Computed values

Rb2LiTeH in P4/mmm
functional: mTASK
calculated min. direct gap: 4.197 eV

CsNaPdO2 in C2/m
functional: hybrid DFT (HSE06)
calculated min. direct gap: 2.240 eV

YCuS2 in Pnma
functional: DFT-LDA
calculated min. direct gap: 1.136 eV

ScK3Cl6 in R-3
functional: revTPSS
calculated min. direct gap: 4.510 eV

Ga2CdO4 in Fd-3m, cell parameters taken from ZnGa2O4
functional: hybrid DFT (HSE06)
calculated min. direct gap: 4.147 eV
experimental value: unstrained Ga2CdO4 (Fd-3m): band gap = 3.5 eV (powder, diffuse reflectance)

W2TiMoTe8 in P-6m2, +1.5% uniaxial strain along [11-20]
functional: HISS
remark: doubtful
calculated min. direct gap: 0.983 eV

In2ScYN4 in P4mm, +2% (001) biaxial strain, out-of-plane dimension fixed
functional: hybrid DFT (HSE06)
calculated min. direct gap: 1.766 eV
E_strain: 12.19 meV atom⁻¹
average in-plane stress (tensile positive): 7.226 GPa

LuSi2NbO8 in I-4, on the lattice of ScSi2NbO8
functional: DSH+SOC
calculated min. direct gap: 5.557 eV

PbLaSbO6 in P312
functional: hybrid DFT (HSE06)
calculated min. direct gap: 3.807 eV

Ba3V2O8 in R-3m, -0.75% uniaxial strain along [1-100]
functional: DFT (PBEsol)
calculated min. direct gap: 3.933 eV
experimental value: unstrained Ba3V2O8 (R-3m): band gap = 3.8 eV (powder, diffuse reflectance)

CaCd2ZnTe4 in I-4
functional: HISS+SOC
calculated min. direct gap: 2.073 eV

Ag3SbO4 in P-43n, -2% uniaxial strain along [110]
functional: hybrid DFT (HSE06)
remark: doubtful
calculated min. direct gap: 0.851 eV

orthorhombic Sb2Se3 in Pnma, uniaxial [001] strain of -1%
functional: B3PW91
calculated min. direct gap: 1.935 eV
experimental value: unstrained Sb2Se3 (Pnma): smallest direct gap = 1.22 eV

Hf2ZrTiO8 in Cmmm
functional: DFT (PBEsol)
calculated min. direct gap: 2.613 eV

Tl2ZnSiSe4 in I-42m
functional: DFT (PBEsol)
calculated min. direct gap: 0.354 eV

HgCd4Te5 in Imm2
functional: GW (G0W0@r²SCAN)
calculated min. direct gap: 1.111 eV
experimental value: HgCd4Te5 (alloy, F-43m): band gap = 1.05 eV (300 K, optical transmission)

SrCP2 in R-3m
functional: DFT (PBEsol)
calculated min. direct gap: 0.791 eV

Be2Cd2S3Se in R3m, uniaxial [1-100] strain of -1%
functional: hybrid DFT (HSE06)
calculated min. direct gap: 2.594 eV

RuTaAs in F-43m, +3% (111) biaxial strain, out-of-plane dimension fixed
functional: hybrid DFT (HSE06)
calculated min. direct gap: 1.093 eV

Cd2HgSSe2 in P3m1
functional: HISS+SOC
calculated min. direct gap: 1.126 eV
hole effective mass (harmonic mean over directions): 0.216 m_0

K2Fr2OBr2 in I4/mmm
functional: DFT-LDA
calculated min. direct gap: 0.872 eV

HgMg2I4 in R-3m
functional: DFT-LDA
calculated min. direct gap: 3.152 eV

InB2P2Sb in P3m1
functional: HISS
remark: doubtful
calculated min. direct gap: 0.634 eV

AlCd2AgTe4 in I-42m
functional: hybrid DFT (HSE06)
calculated min. direct gap: 1.769 eV